{"compound": "Be₅Pt", "space_group": "F4̄3m, cubic", "method": "PBEsol", "average volume per atom [Å3/atom]": 9}
{"compound": "WMoO₆", "space_group": "Pmm2, orthorhombic", "system": "under biaxial strain of +1% in the (010) plane", "method": "PET-OMat-S (machine-learned potential)", "average volume per atom [Å3/atom]": 15}
{"compound": "Co₂Ag₂AlAs", "space_group": "P3m1, trigonal", "system": "+3% axial strain in the [0001] direction", "method": "optB86b-vdW", "average volume per atom [Å3/atom]": 15}
{"compound": "Pb2CdS3", "space_group": "P-3m1", "method": "PET-MAD-S 1.6 (machine-learned potential)", "average volume per atom [Å3/atom]": 24}
{"compound": "PbSiO₃", "space_group": "Cmcm, orthorhombic", "method": "r²SCAN+rVV10", "average volume per atom [Å3/atom]": 11, "expt.": "PbSiO3 (P2/c): volume 14.79 Å³/atom (diffraction)"}
{"compound": "LiCo₂S₂O₂", "space_group": "Cm, monoclinic", "method": "PET-OMat-S (machine-learned potential)", "average volume per atom [Å3/atom]": 12}
{"compound": "α-quartz SiO₂", "space_group": "P3₂21, trigonal", "system": "under biaxial strain of -1% in the (0001) plane", "method": "non-SCC DFTB (tight binding)", "average volume per atom [Å3/atom]": 12, "expt.": "unstrained SiO2 (P3221): volume 12.56 Å³/atom (298 K, diffraction)"}
{"compound": "W", "space_group": "Fm3̄m, cubic", "method": "r²SCAN", "average volume per atom [Å3/atom]": 16, "expt.": "W (Im-3m): volume 15.85 Å³/atom (298 K, diffraction)"}
{"compound": "KCuO", "space_group": "I4/mmm, tetragonal", "method": "PET-OMAD-S (machine-learned potential)", "average volume per atom [Å3/atom]": 19, "expt.": "volume 19.82 Å³/atom (diffraction)"}
{"compound": "cubic MoO₃", "method": "r²SCAN", "average volume per atom [Å3/atom]": 14, "expt.": "MoO3 (Pnma): volume 12.68 Å³/atom (293 K, diffraction)"}
{"compound": "In₃P₂As", "space_group": "P3m1, trigonal", "method": "PBEsol", "average volume per atom [Å3/atom]": 26}
{"compound": "Hf₂Zr₃N₅", "space_group": "I4/mmm, tetragonal", "method": "MACE-MPA-0 (machine-learned potential)", "average volume per atom [Å3/atom]": 12}
{"compound": "CdZn3F8", "space_group": "C2/m", "method": "PET-MAD-S 1.6 (machine-learned potential)", "average volume per atom [Å3/atom]": 12}
{"compound": "Ni₅Te₈", "space_group": "P3̄m1, trigonal", "method": "PET-OMat-S (machine-learned potential)", "average volume per atom [Å3/atom]": 22}
{"compound": "ZnSiO3", "space_group": "R3m", "method": "rev-vdW-DF2", "average volume per atom [Å3/atom]": 11, "expt.": "ZnSiO3 (C2/c): volume 11.05 Å³/atom (diffraction)"}
{"compound": "PbSnSe₂", "space_group": "R3̄m, rhombohedral", "method": "r²SCAN+SOC", "average volume per atom [Å3/atom]": 28}
{"compound": "AlB₃N₄", "space_group": "Imm2, orthorhombic", "system": "pressure: 3 GPa", "method": "r²SCAN+D3(BJ)", "average volume per atom [Å3/atom]": 10}
{"compound": "anatase-type ZrO2", "space_group": "I41/amd", "method": "PBE", "average volume per atom [Å3/atom]": 15, "expt.": "ZrO2 (P21/c): volume 11.73 Å³/atom (298 K, diffraction)"}
{"compound": "CaF₂", "space_group": "Fm3̄m, cubic", "method": "PBE+D3(BJ)", "average volume per atom [Å3/atom]": 14, "expt.": "volume 13.50 Å³/atom (100 K, diffraction)"}
{"compound": "Li2MnFeO4", "space_group": "I-4m2", "system": "-2% uniaxial strain along [110]", "method": "PBE", "average volume per atom [Å3/atom]": 9}
{"compound": "VCl₂", "space_group": "C2/m, monoclinic", "system": "under biaxial strain of -1% in the (001) plane", "method": "PBE+D3(BJ)", "average volume per atom [Å3/atom]": 20}
{"compound": "VSn2S6", "space_group": "P-3m1", "system": "at 2 GPa", "method": "LDA", "average volume per atom [Å3/atom]": 19}
{"compound": "NaAuTe", "space_group": "P6₃/mmc, hexagonal", "system": "-1% axial strain in the [0001] direction", "method": "MACE-MPA-0 (machine-learned potential)", "average volume per atom [Å3/atom]": 28, "expt.": "unstrained NaAuTe (P63/mmc): volume 25.54 Å³/atom (diffraction)"}
{"compound": "NiO", "space_group": "R3̄m, rhombohedral", "system": "+3% axial strain in the [112̄0] direction", "method": "rigid-ion Morse (force field)", "average volume per atom [Å3/atom]": 9, "expt.": "unstrained NiO (Fm-3m): volume 9.12 Å³/atom (diffraction)"}